Calculated properties

crystal; space group; theory; remark; formation enthalpy [eV/atom]; experimental value
Mo1 Ta1 Ti1 W1; Pmmm, no. 47; rSCAN; -; -0.04; -
Pd2AgAl; P4/mmm; MS-B86bl; -; -0.65; -
La1 P1 Rh1; I4_1md, no. 109; BEEF-vdW; -; -1.27; -
CaZnGa2Si; Imm2; DFT-HSE06; doubtful: it includes the strain energy of another functional's geometry; -0.30; -
Hg1 S5 Se1 Zn5; P3m1, no. 156; PET-MAD-S 1.6 (machine-learned potential); -; -0.84; -
Cu2 Ga1 In1 Se2 Te2; Fmm2, no. 42; DFT-PBEsol; -; -0.31; -
half-Heusler MgCuSb; -; DFT-r2SCAN; -; -0.34; -
As3 Ga5 N2; Imm2, no. 44; MACE-MPA-0 (machine-learned potential); -; -0.19; -
Al2 Ge1 O6 Zr1; P-3m1, no. 164; MACE-MPA-0 (machine-learned potential); doubtful: it relaxed to a cell whose proportions differ from the given one's by over 8%; -2.63; -
Al1 Ga2 In1 P4; P3m1, no. 156; PET-MAD-S 1.6 (machine-learned potential); -; -0.51; -
C3 Ti5 W1; P3m1, no. 156; DFT-PBEsol; -; -0.61; -
Ir1 W3; Pm-3n, no. 223; DFT-HSE06; doubtful: it includes the strain energy of another functional's geometry; 0.02; -
As1 C1 Mg1 Sc2; P4/mmm, no. 123; SevenNet-0 (machine-learned potential); -; -0.71; -
Al1 Ca1 Ga1 Se4; Cmcm, no. 63; PET-OMat-S (machine-learned potential); -; -1.04; -
Cu1 Ga1 O1 S1; R-3m, no. 166; MACE-MPA-0 (machine-learned potential); -; -0.76; -
La2 Mg1 N1 Pt1; P4/mmm, no. 123; PET-OMat-S (machine-learned potential); -; -0.91; -
Ti3Bi; Pm-3n; WC; -; -0.15; -
Cr3Si-type V3As; -; DFT-HSE06; -; -0.63; -
La2 Ni2 Zn1; Immm, no. 71; DFT-HSE06; doubtful: it includes the strain energy of another functional's geometry; -0.34; -
ordered PdIn0.5Al0.5; Fm-3m, no. 225; SevenNet-0 (machine-learned potential); -; -0.65; -
Rh1 Y3 Zn2; P4/mmm, no. 123; MACE-MPA-0 (machine-learned potential); -; -0.54; -
Cu1 In1; P6/mmm, no. 191; DFT-PBEsol; -; -0.02; -
Ag1 Ca1 Cd1 In1; F-43m, no. 216; DFT-r2SCAN; -; -0.32; -
Ga2 S1 Se2; Cm, no. 8; SevenNet-0 (machine-learned potential); -; -0.61; -
Ca4 Ga5 In1 Si2; Imm2, no. 44; DFT-PBEsol; -; -0.45; -
H2 I1 La1; R-3m, no. 166; HSE06+D3(BJ); -; -1.25; -
Bi3 Hf4 Sb3 Sn2; Fmm2, no. 42; r2SCAN+SOC; -; -0.23; -
Cr1 Hf1 N1; P4/nmm, no. 129; DFT-PBEsol; -; -1.20; -
Si4 Ta1 Ti1; Amm2, no. 38; DFT-HSE06; doubtful: it includes the strain energy of another functional's geometry; -0.45; -
Ba1 Cu3 Pt2; P6/mmm, no. 191; DFT (LDA); -; -0.26; -
Ge1 Ir1 Mg1 Sc1; F-43m, no. 216; MACE-MPA-0 (machine-learned potential); -; -0.50; -
SrHfO3; C2/m; SevenNet-0 (machine-learned potential); -; -3.34; SrHfO3 (Pnma): formation enthalpy -3.697 eV/atom (298 K, Kubaschewski's thermochemical tables)